Sn2S3, neutral vacant tin site (Va_Sn) (6-fold site) in a sheet, calculated in a cell of 30 atoms | HISS | calculated largest gap near E_F: 2.475 eV | calculated occupied-unoccupied gap: 2.475 eV
α-SnSe (space group Pnma, no. 62) | r2SCAN+rVV10 | calculated largest gap near E_F: 0.890 eV | calculated occupied-unoccupied gap: 0.890 eV; vs experiment: band gap = 0.9 eV (Pnma, indirect)
Nb2TiZnO8 (space group P2, no. 3), cadmium substituting for zinc (Cd_Zn), 1/4 substitution | DFT-HSE06 | calculated largest gap near E_F: 4.204 eV | calculated occupied-unoccupied gap: 4.204 eV
GaInO3 II, tantalum substituting for gallium (Ta_Ga), 1/6 substitution | r2SCAN+rVV10 (remark: doubtful: the moment doesn't fit the electron count, so bands are partly filled on this k-mesh) | calculated largest gap near E_F: 1.906 eV | calculated occupied-unoccupied gap: 0.000 eV; vs experiment: undoped GaInO3 (β-Ga2O3 type, C2/m): band gap = 3.3 eV (approximate)
SnHgAg2S2Se2 (space group C2, no. 5), tellurium substituting for selenium (Te_Se), 1/8 substitution | DFT-HSE06 | calculated largest gap near E_F: 0.607 eV | calculated occupied-unoccupied gap: 0.607 eV
CdMgRb2F6 (space group P4/mmm, no. 123), neutral vacant cadmium site (Va_Cd), calculated in a cell of 40 atoms | B3LYP (remark: doubtful: the moment doesn't fit the electron count, so bands are partly filled on this k-mesh) | calculated largest gap near E_F: 6.096 eV | calculated occupied-unoccupied gap: 0.000 eV | total spin moment per cell: 1.25 μ_B | largest atomic spin magnetic moment: 0.276 μ_B
Cd2MgS3 (space group Cm, no. 8) | DFT-r2SCAN | calculated largest gap near E_F: 2.226 eV | calculated occupied-unoccupied gap: 2.226 eV
SbAsS3 (space group Pnma, no. 62), selenium substituting for sulfur (Se_S) (2-fold site), 1/24 substitution | HSE03+SOC | calculated largest gap near E_F: 1.740 eV | calculated occupied-unoccupied gap: 1.740 eV; vs experiment: SbAsS3 (amorphous): optical gap = 1.93 eV (film, 298 K, indirect allowed Tauc fit, as-prepared, optical transmission)
AuAgCs2Cl6 (space group I4/mmm, no. 139), tellurium substituting for chlorine (Te_Cl) (next to 1 Ag), 1/24 substitution | r2SCAN0 (remark: doubtful) | calculated largest gap near E_F: 1.758 eV | calculated occupied-unoccupied gap: 1.758 eV
Rh2O3(II)-type Al2O3 | HISS | calculated largest gap near E_F: 9.057 eV | calculated occupied-unoccupied gap: 9.057 eV; vs experiment: Al2O3 (α, R-3c): band gap = 8.8 eV (300 K)
Sc2Zn3O6 (space group R3m), Cd substituting for Zn (site 1 of 3), 1 in 9 | DFT-r2SCAN | calculated largest gap near E_F: 2.435 eV | calculated occupied-unoccupied gap: 2.435 eV
MnS (space group I-4m2) | HSE12 | calculated largest gap near E_F: 4.033 eV | calculated occupied-unoccupied gap: 4.033 eV | largest atomic spin magnetic moment: 4.487 μ_B; vs experiment: MnS (Fm-3m): ordered moment = 4.54 μB (for Mn, at 4.2 K, by neutron diffraction)
Ga2InPAs2 (space group Cm, no. 8) | DFT-PBEsol | calculated largest gap near E_F: 0.344 eV | calculated occupied-unoccupied gap: 0.344 eV
Mg2PbMnO6 (space group R3), neutral O vacancy (site 2 of 2), 40-atom cell | DFT-HSE06 | calculated largest gap near E_F: 1.778 eV | calculated occupied-unoccupied gap: 1.778 eV | total spin moment per cell: 12 μ_B | largest atomic spin magnetic moment: 2.778 μ_B
MgCd3Se2Te2 (space group P3m1), S substituting for Se (site 1 of 4), 1 in 12 | DFT-HSE06 | calculated largest gap near E_F: 1.138 eV | calculated occupied-unoccupied gap: 1.138 eV
RuYb2H6 (space group Fm-3m, no. 225) | DFT-HSE06 (remark: 4f levels left out) | calculated largest gap near E_F: 4.030 eV | calculated occupied-unoccupied gap: 4.030 eV
CuSr2LiO4 (space group P4/mmm, no. 123) | DFT-HSE06 | calculated largest gap near E_F: 1.819 eV | calculated occupied-unoccupied gap: 1.819 eV
SrGeF6 (space group R-3), neutral F vacancy, 32-atom cell | DD-PBE0 (remark: doubtful) | calculated largest gap near E_F: 5.680 eV
Sr2BN2F (space group Pnma, no. 62) | DD-r2SCANH | calculated largest gap near E_F: 5.048 eV | calculated occupied-unoccupied gap: 5.048 eV
BiMg2Na3O6 (space group C2/m, no. 12), rubidium substituting for sodium (Rb_Na) (site 1 of 2), 1/12 substitution | DSH+SOC (remark: doubtful) | calculated largest gap near E_F: 5.016 eV
Al5GaP6 (space group R3, no. 146), neutral vacant phosphorus site (Va_P) (site 2 of 4), calculated in a cell of 48 atoms | GW (G0W0 from r2SCAN) | calculated largest gap near E_F: 1.413 eV | calculated occupied-unoccupied gap: 0.700 eV
rhombohedral AlBiO3 (space group R3c, no. 161), phosphorus substituting for bismuth (P_Bi), 1/8 substitution | RS-DDH | calculated largest gap near E_F: 3.958 eV | calculated occupied-unoccupied gap: 3.958 eV
AlGaCu2Te4 (space group I-42m, no. 121), zinc substituting for copper (Zn_Cu), 1/8 substitution | DFT-HSE06 | calculated largest gap near E_F: 0.934 eV | calculated occupied-unoccupied gap: 0.000 eV; vs experiment: AlGaCu2Te4 (alloy, I-42d): band gap = 1.65 eV (film, optical absorption)
MnY2Se4 (space group I4_1/amd, no. 141), indium substituting for manganese (In_Mn), 1/4 substitution | DFT-HSE06 (remark: doubtful: the moment doesn't fit the electron count, so bands are partly filled on this k-mesh) | calculated largest gap near E_F: 0.944 eV | calculated occupied-unoccupied gap: 0.000 eV | total spin moment per cell: 14.5 μ_B | largest atomic spin magnetic moment: 4.525 μ_B